Simulation summary

crystal  space group  case  method  result  expt.
Sc3GaAlN5  R3m  -1.5% uniaxial strain along [0001]  HSEsol  calculated Eg (direct) 3.677 eV  -
zinc cyanamide  I-42d  under uniaxial strain of -0.5% in the [110] direction  PBEsol  calculated Eg (direct) 3.865 eV  -
K2CaZrS4  P2/m  -  QSGW  calculated Eg (direct) 3.072 eV  -
GaAl3P3As  P3m1  -  HSE06  calculated Eg (direct) 2.400 eV  -
cubic aluminum phosphide  -  under uniaxial strain of -1% in the [110] direction  HSE06  calculated Eg (direct) 4.168 eV  unstrained AlP (zincblende, F-43m): smallest direct gap 3.62 eV (300 K, excitonic gap, photoluminescence)
SrGaSb  P3m1  -  revTPSS  calculated Eg (direct) 0.704 eV  -
Ba2SrCaC4O12  Pm  -  RS-DDH  calculated Eg (direct) 8.569 eV  -
TiO2-II  Pbcn  -0.5% biaxial strain in the (001) plane  DD-r2SCANH  calculated Eg (direct) 4.392 eV  unstrained TiO2 (anatase, I41/amd): smallest direct gap 3.98 eV (experiment quoted from earlier work)
MgAl2O4 spinel  Fd-3m  -1% biaxial strain in the (110) plane  DSH  calculated Eg (direct) 9.128 eV  -
Al2PAs  R3m  +0.75% biaxial strain in the (0001) plane  HSE06  calculated Eg (direct) 2.969 eV  -
silicon phosphide  R-3m  biaxially strained by +2% in the (0001) plane, cell otherwise fixed  rev-vdW-DF2  calculated Eg (direct) 1.434 eV  unstrained SiP (Cmc21): band gap 1.71 eV
Ga5P2As2Sb  R3m  at 3 GPa  HSE06  calculated Eg (direct) 0.673 eV  -
Al7NP6  I-4m2  on the lattice of Ga7NP6  r2SCAN+rVV10  calculated Eg (direct) 1.776 eV  -
MgHfN2  I4_1/amd  -  HSE12s  calculated Eg (direct) 1.864 eV  -
In2AlN3  P3m1  uniaxial ε_[0001] = -1.5%, ε⊥ = 0  r2SCAN  calculated Eg (direct) 0.789 eV  -
silver aluminum telluride  I-42d  biaxially strained by +1.6% in the (110) plane, cell otherwise fixed  HSE06  calculated Eg (direct) 1.930 eV  unstrained AgAlTe2 (chalcopyrite, I-42d): band gap 2.27 eV (300 K)
Ir4P4TeSe3  R3  -  r2SCAN  calculated Eg (direct) 1.940 eV  -
Mg2ZnO3  I4/mmm  uniaxial ε_[110] = +2.4%, ε⊥ = 0  HSE06  calculated Eg (direct) 4.937 eV  -
CaCdSi2N4  I-4  -  PBEsol+U  calculated Eg (direct) 2.661 eV  -
In3AlAs2Sb2  Pmm2  -  GW (G0W0 from HSE06)  calculated Eg (direct) 0.649 eV  -
Hf2SnSe6  P-3m1  +1.5% biaxial strain in the (0001) plane, other dimensions held  HSE06+D3  calculated Eg (direct) 1.888 eV; E(ε) − E(0) 4.841 meV per atom; average in-plane normal stress (+ tensile, − compressive) 1.997 GPa  -
GaAl2NP2  Imm2  pressure: 6 GPa  r2SCAN0  calculated Eg (direct) 2.186 eV  -
double perovskite strontium aluminum niobate  -  -  N12-SX  calculated Eg (direct) 4.786 eV  -
AgPN2  I-42d  at 4 GPa  ωB97X  calculated Eg (direct) 9.456 eV  -
BeCd3S4  I-42m  -  evGW0@PBEsol  calculated Eg (direct) 2.646 eV  -
Al4As3Sb  Pmm2  under biaxial strain of +1% in the (001) plane  DD-r2SCANH  calculated Eg (direct) 1.657 eV  -
SrBi2ZrO6  R3  pressure: 8 GPa  HSE06  calculated Eg (direct) 4.163 eV  -
wurtzite CdS  P63mc  +3% biaxial strain in the (0001) plane  TASK  calculated Eg (direct) 2.566 eV  unstrained CdS (wurtzite, P63mc): band gap 2.42 eV (at Γ)
MgSnF6  Fm-3m  at 8 GPa  GLLB-SC  calculated Eg (direct) 10.24 eV  -
ilmenite-type zinc metasilicate  R-3  -  r2SCAN+D3(BJ)-ATM  calculated Eg (direct) 4.941 eV  -
MgCO3  P321  +2% uniaxial strain along [0001]  evGW0@r2SCAN  calculated Eg (direct) 9.078 eV  -
AgGa2AsTe2  I-4m2  -  HSE06  calculated Eg (direct) 0.650 eV; hole conductivity effective mass (directional harmonic mean) 0.155 mₑ  -